Simulation summary

DFT (LDA) run on rhombohedral antimony, biaxially strained by +0.75% in the (0001) plane finished: mean atomic volume = 29 Å^3/atom [experiment: unstrained Sb (R-3m): volume = 30.14 Å³/atom (diffraction)]
DFT-PBEsol run on La2Au4GaSb (space group R-3m), biaxially strained by +2.4% in the (10-10) plane finished: mean atomic volume = 22 Å^3/atom
SevenNet-l3i5 (machine-learned potential) run on ZnAg3 (space group P63/mmc) finished: mean atomic volume = 17 Å^3/atom
PBE+D3(BJ) run on Hf2ZrS6 (space group C2/m), biaxially strained by +1.5% in the (001) plane finished: mean atomic volume = 22 Å^3/atom
DFT-PBEsol run on K2MgHfO4 (space group C2/m), under uniaxial strain of +1% in the [001] direction finished: mean atomic volume = 13 Å^3/atom
DFT-PBE run on SiGe (space group Pnma) finished: mean atomic volume = 22 Å^3/atom
PET-OMat-S (machine-learned potential) run on Y4InN5 (space group R-3m) finished: mean atomic volume = 14 Å^3/atom
PET-OMat-S+D3(BJ) (machine-learned potential) run on Sb2Te3 (antimony telluride) (space group Pnma), biaxially strained by +1% in the (100) plane finished: mean atomic volume = 32 Å^3/atom [experiment: unstrained Sb2Te3 (R-3m): volume = 31.97 Å³/atom (302 K, diffraction)]
rVV10 run on HfZrSe2Te2 (space group P2/m), under uniaxial strain of +2.4% in the [001] direction finished: mean atomic volume = 29 Å^3/atom
revPBE run on CTi2O6 (space group C2) finished: mean atomic volume = 14 Å^3/atom
MACE-MPA-0 (machine-learned potential) run on AlB2-type chromium diboride (space group P6/mmm) finished: mean atomic volume = 8 Å^3/atom [experiment: volume = 7.82 Å³/atom (diffraction)]
optB88-vdW run on Pt2NBr (space group P-4m2) finished: mean atomic volume = 17 Å^3/atom